Computed values

According to MS1, Ag1 Pd1 V2 (P4/mmm) has a calculated band gap of 0.0 eV.
According to DFT-PBEsol, Ag3 As1 Se3 (R3c) (+1.5% biaxial strain parallel to (0001)) has a calculated band gap of 0.5 eV.
According to DFT (LDA), C3 Lu1 N1 Y7 (R3m) has a calculated band gap of 0.0 eV.
According to HSE06+D3(BJ), C20H14N4 (P-1) (3 GPa) has a calculated band gap of 2.5 eV.
According to DFT-HSE06, Co6 Mn1 Mo1 (P-6m2) has a calculated band gap of 0.0 eV.
At the r2SCAN-L level, C6 Mo1 Ta1 W4 (P3m1) (at the lattice parameters of TaW4MoN6) shows a calculated band gap of 0.0 eV.
At the DFT-HSE06 level, Pt3CoGe4 (Pm) shows a calculated band gap of 0.0 eV.
According to DFT-r2SCAN, Bi1 Cl6 Ga1 (R-3) has a calculated band gap of 2.9 eV.
At the r2SCAN+D3(BJ) level, C12H8Br2AgN4 (P-1) (at the lattice parameters of C12H8Br2CuN4) (remark: doubtful: a missing or small moment may come from starting with too little spin, or none) shows a calculated band gap of 0.0 eV.
At the DFT-PBEsol level, Al1 C4 Hf1 Ta2 (P1) (ordered P1 structure with 58% unlike-atom pairs) shows a calculated band gap of 0.0 eV.
Measurements on unstrained Ag1 Al1 S2 (I-42d) find a band gap of 3.13 eV (single crystal, room-temperature gap). According to DFT-HSE06, Ag1 Al1 S2 (Amm2) (at the lattice parameters of AgAlSe2) (remark: doubtful: a control may not isolate what it is meant to, or may not be quite as described) has a calculated band gap of 1.5 eV.
At the DD-r2SCANH level, Si10H16O5 (P1) (at 2 GPa) shows a calculated band gap of 5.2 eV.
At the PBEsol+DMFT level, F4 Mn1 Zn1 (Pnc2) (remark: not the ground state) shows a calculated band gap of 5.3 eV.
According to DFT-HSE06, Ge2 O6 Pb3 Zn1 (P4mm) has a calculated band gap of 1.9 eV.
At the r2SCAN-L level, In3 Nb5 (Cmmm) shows a calculated band gap of 0.0 eV.
At the HISS+SOC level, Na1 Pb1 Sb1 Zn1 (F-43m) (at the lattice parameters of NaHgPbSb) shows a calculated band gap of 0.0 eV.
According to evGW0@PBEsol, Ag1 Cs3 K2 Sb2 (R-3m) (-1.2% biaxial strain parallel to (10-10)) has a calculated band gap of 1.9 eV.
At the rSCAN level, Ba1 Fe1 Ge1 O6 (P312) (at the lattice parameters of BaRuGeO6) shows a calculated band gap of 0.0 eV.
At the DFT-HSE06 level, Ag3 K1 Rb2 Sb2 (R-3m) (-2% biaxial strain parallel to (10-10)) shows a calculated band gap of 1.8 eV.
As measured, Bi2 Se2 Te1 (alloy, R-3m) has a band gap of 0.25 eV (ARPES at 10-80 K). According to evGW0@r2SCAN, Bi2 Se2 Te1 (Pm) has a calculated band gap of 0.8 eV.
At the DFT-HSE06 level, TaPdTe4 (Cm) (+1% biaxial strain in the (100) plane) shows a calculated band gap of 0.0 eV.
At the GW (G0W0@PBEsol) level, Zn6STe5 (P3m1) shows a calculated band gap of 1.3 eV.
At the PBEsol+DMFT level, Ni4 Sb1 Zr1 (F-43m) (under biaxial strain of +2.4% in the (001) plane, other dimensions fixed) shows a calculated band gap of 0.0 eV.
According to DFT-HSE06, P1 S3 Tl1 (Immm) has a calculated band gap of 2.9 eV.
According to HISS, Cu6 Ti1 Y2 (P6/mmm) has a calculated band gap of 0.0 eV.
According to DFT (LDA), Ga1 Mg3 Sn4 (Pmmm) (under biaxial strain of +1% in the (001) plane, other dimensions fixed) has a calculated band gap of 0.0 eV.
At the DFT-HSE06 level, Nb1 Pd1 Ta1 (P4/nmm) (-4.5% biaxial strain parallel to (001)) shows a calculated band gap of 0.0 eV.
In experiments on Ta2O5 (phase not stated), the band gap is 4.0 eV. According to evGW@r2SCAN, B-Ta2O5 (C2/c) has a calculated band gap of 5.3 eV.
At the DFT-HSE06 level, Ca1 Cu6 Ga2 (P4/mmm) (at the lattice parameters of CaCu6Si2) shows a calculated band gap of 0.0 eV.
At the DFT-HSE06 level, Cs2 Hf1 K2 S4 (C222) shows a calculated band gap of 3.5 eV.
According to LAK, O6 Os1 Sr2 Ti1 (Fm-3m) has a calculated band gap of 0.0 eV.
According to DFT-HSE06, Fe1 Ru3 (Pmm2) has a calculated band gap of 0.0 eV.